[r2SCAN+D3(BJ)] BSb [F-43m]: calculated energy gap = 0.8 eV
[PBEsol] tetragonal rutile SnO2, at 8 gigapascals: lattice parameter a = 4.698 Å, c lattice constant = 3.195 Å, density = 7.100 g/cm³, average nearest-neighbor distance = 2.031 Å, distance from oxygen to the closest atom in its first coordination shell = 2.031 Å, largest O–ligand distance in the first coordination shell = 2.054 Å [experimental value: SnO2 (cassiterite, P42/mnm) at ambient pressure: density = 6.99 g/cm³ (pure material); SnO2 (tetragonal, P42/mnm) at ambient pressure: a = 4.737, c = 3.185 Å]
[PBEsol] antifluorite Na2S [Fm-3m], -3% biaxial strain in the (110) plane: bulk modulus = 35 GPa [experimental value: unstrained Na2S (antifluorite, Fm-3m): bulk modulus = 49.4 GPa (isothermal, literature value used as model input)]
[PET-OMAD-S (machine-learned potential)] HgCdSeTe [R3m]: bulk modulus = 45 GPa
[PBEsol] zinc blende BP [F-43m], uniaxial [111] strain of +1%: bulk modulus = 164 GPa [experimental value: unstrained BP (zinc blende, F-43m): bulk modulus = 173 GPa (elastic measurements)]
[HSE06] zinc blende GaAs [F-43m], at 1.5 gigapascals: calculated energy gap = 1.6 eV [experimental value: GaAs (zincblende, F-43m) at ambient pressure: band gap = 1.42 eV (297 K, earlier measurement quoted from literature)]
[PBEsol] CaGeN2 [R-3m]: wavenumber of the lowest-lying optical phonon at the Brillouin zone centre (negative if imaginary) = 125.7 cm⁻¹, mean clamped-ion dielectric constant = 5.331, directionally averaged long-wavelength refractive index = 2.309
[PET-OMAD-S (machine-learned potential)] Li8TeS3 [Pm-3m]: polycrystalline shear wave velocity = 3.353 km s⁻¹, θD from elastic constants = 430.9 K